Computed values

When the (11-20) MgZnO2 surface [P3m1] (6.6 Å film) is calculated with DFT-PBE, the CBM depth below vacuum is 3.62 eV.
We ran DFT-PBE on the V_N^{0} defect in Sr2BN2Br [R-3m] (24-atom cell, from the pure elements) (remark: doubtful: it includes the strain energy of another functional's geometry) and found that its E_form is 4.03 eV.
We ran optB88-vdW on a sheet of BaSnPCl [R3m] (1 layer) and found that its cleavage energy Ecl is 0.33 J m-2.
We ran WC on the (10-10) surface of RhCo [P63/mmc] (4.5 Å film) and found that its magnetic moment is 1.29 μB per atom.
When the Li_i^{0} defect in SnSi3 [P-4m2] (32-atom cell) is calculated with DFT-r2SCAN, the calculated largest energy gap near the Fermi level is 0.371 eV and the calculated energy of the lowest unoccupied state relative to the highest occupied state is 0.000 eV.
We ran DFT-PBEsol on the V_Ta^{0} defect in Ta4N5 [I4/m] (36-atom cell) and found that its mean density of states in a window of roughly ±0.4 eV centred on EF is 0.190 states/eV per atom.
When the V_N^{0} defect (site 2 of 4) in α-Si3N4 (28-atom cell, N-rich) is calculated with PET-OMat-S (machine-learned potential), the E_form is 4.85 eV.
We ran PET-MAD-S 1.6 (machine-learned potential) on Th2SiGe [Pmc2_1] and found that its bulk modulus B is 93 GPa.
When the (100) TiMoGe2Si2 surface [C2] (6.3 Å film) is calculated with DFT-PBEsol, the mean density of states in a window of roughly ±0.2 eV centred on EF is 0.697 states/eV per atom.
We ran DFT (LDA) on a sheet of B2O3 [R-3c] (2 layers) and found that its average electron effective mass is 0.56 mₑ.
When Zn2PI [R3m] is calculated with HSE06@PBE, the calculated Eg^dir is 1.812 eV.
Measurements on CdSe (wurtzite, P63mc) find an electron affinity of 4.95 eV (300 K). We ran HSE06@PBE on the (110) surface of zinc-blende CdSe [F-43m] (6.6 Å film) and found that its CBM depth below vacuum is 4.03 eV.
In experiments on bulk MgGeO3 (Pbca), the optical gap is 5.68 eV (polycrystal, 295 K, diffuse reflectance). We ran DFT-PBE on the (11-20) ilmenite-type MgGeO3 surface (9.8 Å film) and found that its calculated Eg^dir is 2.793 eV.
When a 2D slab of BSb [Fmm2] (3 layers) is calculated with DFT-r2SCAN (remark: doubtful: the cells may differ in a second way, such as a distortion that only some of them made, so their differences needn't come from the stated change), the calculated Eg^dir is 0.251 eV.
We ran MACE-MPA-0 (machine-learned potential) on the Ge_Cd^{0} defect in CdGa2GeN4 [I-4] (32-atom cell, from the pure elements) and found that its E_form is 0.58 eV.
We ran DFT-PBE on Cd4Zn3HgSe8 [Cm] and found that its average bond length from Hg to its 4 closest atoms is 2.687 Å and its average bond length from Zn to its 4 closest atoms is 2.508 Å.